Simulation summary

Task: estimate the HISS result for a (100)-oriented film of Ni5Pt2Fe2 (ca. 12 Å thick, in the ordered crystal's own setting, outermost Ni sites occupied by Pd).
Answer: WF 4.96 eV

Q: What does MACE-MPA-0 (machine-learned potential) give for cobalt incorporated on the arsenic sublattice (Co_As) in Cu3AsSe4 (No. 121) (substitution level 1/4)?
A: The substitution energy E_sub is 0.07 eV.

Q: What does r²SCAN give for In2PtCa8 (001) (No. 12) (13.5-Å-thick slab)?
A: The γ_surf is 0.75 J/m^2.

Task: estimate the HSE06 result for a neutral missing hafnium atom (v_Hf) in Al2GaHf (No. 139) (36-site supercell).
Answer: DOS near E_F (about ±0.4 eV) 0.277 states/eV per atom

Q: What does PBEsol give for Zn4MgSe4Te (010) (No. 44) (8.2-Å-thick slab)?
A: The EA is 3.77 eV.

Q: What does r²SCAN give for Hf11TiN16 (Pm)?
A: The calculated bandgap is 1.30 eV.

Task: estimate the HISS+SOC result for Cu2Au (110) (No. 139) (4.3-Å-thick slab).
Answer: DOS near E_F (about ±0.2 eV) 0.274 states/eV per atom

Q: What does PBEsol+D3 give for the (110) face of sodium peroxide (NaO) (No. 64) (6.4-Å-thick slab)?
A: The EA is 0.79 eV.

Task: estimate the r2SCAN+SOC result for Y4AuCu2Zn (R-3m).
Answer: DOS near E_F (about ±0.2 eV) 0.602 states/eV per atom

Q: What does HSE06 give for a neutral calcium interstitial (Ca_i) in CaCs4F5 (No. 87) (30-site supercell)?
A: The DOS near E_F (about ±0.4 eV) is 0.138 states/eV per atom.

Task: estimate the PET-OMat-S (machine-learned potential) result for a neutral Pb vacancy in Pb2HgS2I2 (C2/m) (35-atom cell, from the pure elements) (remark: doubtful: it includes the strain energy of another functional's geometry).
Answer: energy of formation 2.64 eV

Task: estimate the PBEsol+DMFT result for tantalum incorporated on the iron sublattice (Ta_Fe) in B2 iron monoaluminide (substitution level 1/16).
Answer: largest local d moment surviving at long times in the paramagnet 0.614 μ_B and largest instantaneous d-shell magnetic moment 1.770 μ_B

Task: estimate the r²SCAN result for Cu2AuSiS4 (100) (No. 121) (13.4-Å-thick slab).
Answer: DOS near E_F (about ±0.2 eV) 0.615 states/eV per atom

Q: What does MS0 give for a neutral missing potassium atom (v_K) in AgKCsSb (No. 40) (32-site supercell)?
A: The maximum atom-resolved spin moment is 0.083 μ_B.

Task: estimate the r²SCAN result for a neutral ruthenium-on-magnesium antisite (Ru_Mg) (10-fold site) in Ru2Y4Mg3 (No. 10) (36-atom supercell, elemental reference states).
Answer: energy of formation 0.33 eV

Q: What does r²SCAN give for Ni4Pd3Co2 (001) (No. 12) (22.0-Å-thick slab)?
A: The WF is 4.79 eV.

Task: estimate the HSE12 result for a sheet of BiSF (P3m1) (1 layer).
Answer: calculated bandgap 3.12 eV

Q: What does r²SCAN give for Zn3MgO4 (100) (No. 139) (8.5-Å-thick slab)?
A: The calculated bandgap is 1.69 eV.
As measured, Mg0.25Zn0.75O (alloy, wurtzite, P63mc) has a band gap of 3.8 eV (film, 300 K, optical absorption).

Task: estimate the BEEF-vdW result for a neutral missing selenium atom (v_Se) (site 1 of 3) in a sheet of Pt3Hf2S7Se3 (30-site supercell) (remark: doubtful).
Answer: EA 5.00 eV

Q: What does r2SCAN0 give for Sb substituting for As in Zn2Si2P3As (C2) (1 in 4)?
A: The calculated largest E_g near the Fermi energy is 2.603 eV and the calculated occupied-unoccupied gap is 2.603 eV.

Task: estimate the r2SCAN+D3(BJ) result for a nanosheet of ReWSe4 (No. 59) (3 layers thick).
Answer: WF 4.27 eV

Task: estimate the r²SCAN result for Mg substituting for In (site 2 of 2) in PdIn (P6/mmm) (1 in 18) (remark: doubtful).
Answer: substitution energy E_sub -0.04 eV

Task: estimate the HSE06 result for CoIr2Ru3 (No. 164).
Answer: DOS near E_F (about ±0.2 eV) 0.625 states/eV per atom, degree of spin polarisation around E_F 9.78 % and maximum atom-resolved spin moment 2.215 μ_B

Q: What does r²SCAN give for WNb4Si3 (101) (No. 140) (6.7-Å-thick slab)?
A: The DOS near E_F (about ±0.2 eV) is 0.602 states/eV per atom.